Simulation summary

According to DFT-PBE, AgBi3Te2S3 (P3m1) has a formation energy of -0.2 eV/atom.

According to DFT (r2SCAN), Ti2Ru4SiB (P4/mmm, no. 123) has a formation energy of -0.6 eV/atom.

As measured, NiO(OH) (phase not stated) has a formation enthalpy of -391.2 kJ/mol (298 K). According to r2SCAN+U, NiO(OH) (Pmn21, no. 31) has a formation energy of -1.0 eV/atom.

According to hybrid DFT (HSE06), CuMnSI (Cc, no. 9) has a formation energy of -0.7 eV/atom.

According to DFT (r2SCAN), ThNi2Si (R-3m, no. 166) has a formation energy of -0.7 eV/atom.

At the r2SCAN+U level, Na2FeO3 (P1, no. 1) shows a formation energy of -1.6 eV/atom.

Measurements on AlFe0.5Ni0.5 (alloy, Pm-3m) find a formation enthalpy of -89 kJ/mol, or -0.4612 eV/atom (high-temperature direct synthesis calorimetry). According to DFT (r2SCAN), FeNiAl2 (Fm-3m, no. 225) has a formation energy of -0.4 eV/atom.

At the r2SCAN+rVV10 level, LiMnF4 (P2/c) shows a formation energy of -3.0 eV/atom.

At the DFT (r2SCAN) level, KGaH4 (Cmcm) shows a formation energy of -0.2 eV/atom.

At the r2SCAN+rVV10 level, CsRuNb2S3 (Pm, no. 6) shows a formation energy of -1.1 eV/atom.

According to DFT (r2SCAN), Sc4C3 (I-43d, no. 220) has a formation energy of -0.6 eV/atom.

According to DFT-PBE, NaCu3O2 (Ibam, no. 72) has a formation energy of -0.7 eV/atom.

According to r2SCAN+rVV10, Eu2TaO2N2 (I4/mmm, no. 139) has a formation energy of -2.4 eV/atom.

Experiment gives MgO (Fm-3m) a formation enthalpy of -3.11 eV/atom (powder, tabulated experimental enthalpy). At the r2SCAN+U level, MgO (I41md, no. 109) shows a formation energy of -2.6 eV/atom.

According to DFT (r2SCAN), MnTh3Sb3N3 (P4/nmm, no. 129) has a formation energy of -1.4 eV/atom.

At the r2SCAN+U level, MgVO3 (Cmcm, no. 63) shows a formation energy of -2.7 eV/atom.

At the DFT (r2SCAN) level, MoRuGe (Pnma, no. 62) shows a formation energy of -0.1 eV/atom.

At the DFT (r2SCAN) level, Y3Pd2PtAl3 (P-62m) (no spin) shows a formation energy of -1.0 eV/atom.

At the r2SCAN+rVV10 level, Ba2SiP4 (I-42d, no. 122) shows a formation energy of -1.0 eV/atom.

At the DFT (r2SCAN) level, ZrSiSe (P4/nmm) shows a formation energy of -1.2 eV/atom.

At the r2SCAN+D3 level, Zr2OsPtSb2 (Pmn21, no. 31) shows a formation energy of -0.9 eV/atom.

At the DFT (r2SCAN) level, YPdC2 (Amm2, no. 38) (nonmagnetic calculation) shows a formation energy of -0.3 eV/atom.

According to r2SCAN+rVV10, Pb(OH)2·H2O (P4bm, no. 100) has a formation energy of -1.0 eV/atom.

According to DFT (r2SCAN), PaN2 (P21/c, no. 14) has a formation energy of -1.6 eV/atom.